We ran HISS on GaAlWO$_{6}$ (P$\bar{3}$1c) (on the lattice of InAlWO6) and found that its calculated electronic band gap is 4.3 eV.
We ran r²SCAN on BaIn4Bi2 (C2/m) and found that its V/N is 32 Å3/atom.
We ran vdW-DF3-opt1 on Ba$_{2}$ZnSeO$_{6}$ (Fm$\bar{3}$m) (+2.4% biaxial strain in the (001) plane) and found that its ΔE vs. the undeformed cell is 3.993 meV/atom and its average of the two in-plane principal stresses (tension taken as positive) is 2.151 GPa.
When Ag$_{2}$Ga$_{2}$S$_{3}$Te (C2) (-3% biaxial strain in the (001) plane) is calculated with GGA-PBEsol, the ΔE vs. the undeformed cell is 9.302 meV/atom and the average of the two in-plane principal stresses (tension taken as positive) is -2.122 GPa.
When Cd4MgZnSe5Te (Cm) is calculated with GGA-PBEsol, the orientationally averaged effective hole mass (harmonic average) is 0.242 mₑ, the Voigt–Reuss–Hill shear modulus is 15.67 GPa, the Hill Young's modulus E$_{H}$ is 42.58 GPa, the maximum zone-centre vibrational frequency of the computational cell is 289.7 cm^-1, the enthalpy of mixing ΔH$_{mix}$ from the Cm end members Cd$_{4}$Zn$_{2}$Se$_{5}$Te and Cd$_{4}$Mg$_{2}$Se$_{5}$Te is 9.824 meV/atom and the Poisson's ratio (Voigt–Reuss–Hill average) is 0.358.
When Mg$_{2}$HfTiAg$_{8}$ (Immm) is calculated with PET-OMAD-S (machine-learned potential), the compression modulus is 105 GPa.
We ran PET-MAD-S 1.6+D3(BJ) (machine-learned potential) on SnO$_{2}$ (C2/m) and found that its V/N is 14 Å3/atom. Measurements on SnO2 (P42/mnm) find a volume of 11.92 Å³/atom (diffraction).
When hexagonal Ni$_{3}$Sn (-0.8% biaxial strain in the (10-10) plane) is calculated with SevenNet-l3i5 (machine-learned potential), the ΔE vs. the undeformed cell is 1.107 meV/atom and the average of the two in-plane principal stresses (tension taken as positive) is -1.726 GPa.
When InAl$_{2}$BSb$_{4}$ (R3m) is calculated with MACE-MPA-0 (machine-learned potential) (remark: without LO-TO splitting), the highest optical phonon frequency at Γ is 452 cm^-1.
When MoTiSe$_{2}$Te$_{2}$ (P2/m) is calculated with rVV10+SOC, the electronic density of states near the Fermi level (within about 0.2 eV) is 0.785 states/eV per atom.
We ran HSE06 on InGa$_{2}$AlSb$_{4}$ (Amm2) and found that its calculated minimum vertical band gap is 0.739 eV and its orientationally averaged effective hole mass (harmonic average) is 0.106 mₑ.
We ran PET-OMat-S (machine-learned potential) on LaSc$_{5}$Al$_{4}$ (P4/mmm) and found that its enthalpy of formation is -0.3 eV/atom.
When RbAlO$_{2}$ (I$\bar{4}$2d) is calculated with r²SCAN, the average electron effective mass is 0.39 mₑ.
When Sc4AsS4 (I4/m) is calculated with r²SCAN, the 300 K lattice-scattering resistivity in the basal plane is 38.47 μΩ cm, the phonon-limited resistivity along the c axis at 300 K is 33.95 μΩ cm, the λ$_{e}$-ph is 0.253 and the electron mean free path λ (300 K) is 8.469 nm.
We ran r²SCAN+rVV10 on ordered CdS0.25Se0.25Te0.5 (Pmm2) and found that its enthalpy of formation is -0.5 eV/atom.
We ran LDA on Ir (+0.8% uniaxial strain along [110]) and found that its V/N is 14 Å3/atom. In the lab, unstrained Ir (Fm-3m) shows a volume of 14.15 Å³/atom (diffraction).